According to r2SCAN, LaAl2Si2 (P-3m1) has an energy of formation of -0.46 eV per atom.
At the r2SCAN+rVV10 level, CsF2Tl (P21/c) shows an energy of formation of -2.37 eV per atom.
According to r2SCAN+rVV10, ClGa (C2/m) has an energy of formation of -0.90 eV per atom.
According to r2SCAN, Br6Cs2LaNa (I4/m) has an energy of formation of -2.13 eV per atom.
At the PBE level, LiBa2IrP (P63/mmc) shows an energy of formation of -0.30 eV per atom.
According to r2SCAN+rVV10, K3O4Rb (C2) has an energy of formation of -1.21 eV per atom.
According to r2SCAN, NiSc (Pm-3m) has an energy of formation of -0.47 eV per atom. Experimentally, it has a formation enthalpy of -89.3 kJ/mol (give or take 0.024, by direct synthesis calorimetry).
At the r2SCAN level, F6KV (R-3m) shows an energy of formation of -3.09 eV per atom.
According to r2SCAN, BaGe4Rh4 (I4/m) has an energy of formation of -0.60 eV per atom.
At the PBE level, AsCuZn (F-43m) shows an energy of formation of 0.01 eV per atom.
At the r2SCAN level, ZrGaSb (Cmcm) shows an energy of formation of -0.43 eV per atom.
At the r2SCAN level, Al13Hf2Mg2Sc3 (P4mm) shows an energy of formation of -0.41 eV per atom.
According to r2SCAN+rVV10, BaP (Fm-3m) has an energy of formation of -0.80 eV per atom.
At the r2SCAN+rVV10 level, AsCdS3Tl (Cmce) shows an energy of formation of -0.48 eV per atom.
At the r2SCAN level, Cl6Cu3Rh (R-3) shows an energy of formation of -0.68 eV per atom.
According to r2SCAN, SrIrGa (P4/nmm) has an energy of formation of -0.53 eV per atom.
According to r2SCAN+rVV10, GeS3Sn (P21/c) has an energy of formation of -0.45 eV per atom.
According to PBE, Al5CaCsGe3 (P4mm) has an energy of formation of -0.22 eV per atom.
At the r2SCAN level, AsSe2Tl (P1) shows an energy of formation of -0.29 eV per atom.
According to r2SCAN, GeIr3Sr2 (R-3m) has an energy of formation of -0.41 eV per atom.
According to r2SCAN, AlCuF6Tl2 (Fm-3m) has an energy of formation of -2.54 eV per atom.
At the r2SCAN level, TmScPt (I4/mmm) shows an energy of formation of -0.99 eV per atom.
At the r2SCAN level, Al10C10Ho3Rb (P-3m1) shows an energy of formation of -0.37 eV per atom.
At the r2SCAN level, BIn4Pt6 (R-3m) shows an energy of formation of -0.53 eV per atom.
At the r2SCAN level, F6Na3Sc (R3) shows an energy of formation of -3.52 eV per atom.
According to r2SCAN+rVV10, Hf3NaPd5 (P4/nmm) has an energy of formation of -0.67 eV per atom.
At the r2SCAN level, O4SbSc (P2/c) shows an energy of formation of -2.56 eV per atom.
According to r2SCAN+rVV10, Cu3LiSe4Sr2 (Pm) has an energy of formation of -1.18 eV per atom.
According to r2SCAN+rVV10, Cl6DyNa3 (P21/c) has an energy of formation of -2.37 eV per atom.
According to r2SCAN+rVV10, AlF6LiTl2 (Fm-3m) has an energy of formation of -3.00 eV per atom.
According to r2SCAN, FeO2 (P42/mnm) has an energy of formation of -1.42 eV per atom.
According to r2SCAN, Al9BaFe2 (P6/mmm) has an energy of formation of -0.27 eV per atom.